Formula & Space group & System & Functional & Mean atomic volume [Å^3/atom] & expt. \\
\hline
VMo2CrN4 & P-6m2 & - & DFT (PBEsol) & 8.9 & - \\
CuIn$_3$ & I4/mmm, tetragonal & - & SevenNet-l3i5 (machine-learned potential) & 22.7 & - \\
W$_6$Mo & Fmmm, orthorhombic & -0.75% uniaxial strain along [010] & PET-OMat-S (machine-learned potential) & 16.1 & - \\
W$_2$CrMoO$_{12}$ & Imm2, orthorhombic & at 8 GPa & PET-MAD-S 1.6 (machine-learned potential) & 12.9 & - \\
Pb$_2$HfTiO$_6$ & P4mm, tetragonal & - & DFT (PBEsol) & 13.4 & - \\
ZrCd$_3$ & Pm$\bar{3}$m, cubic & - & AM05 & 20.3 & ZrCd3 (P4/mmm): volume = 20.99 Å³/atom (diffraction) \\
RhO$_2$ & Fm$\bar{3}$m, cubic & - & DFT (PBEsol) & 9.5 & - \\
B3 MgO & - & - & r2SCAN meta-GGA & 11.9 & MgO (Fm-3m): volume = 9.35 Å³/atom (300 K, diffraction) \\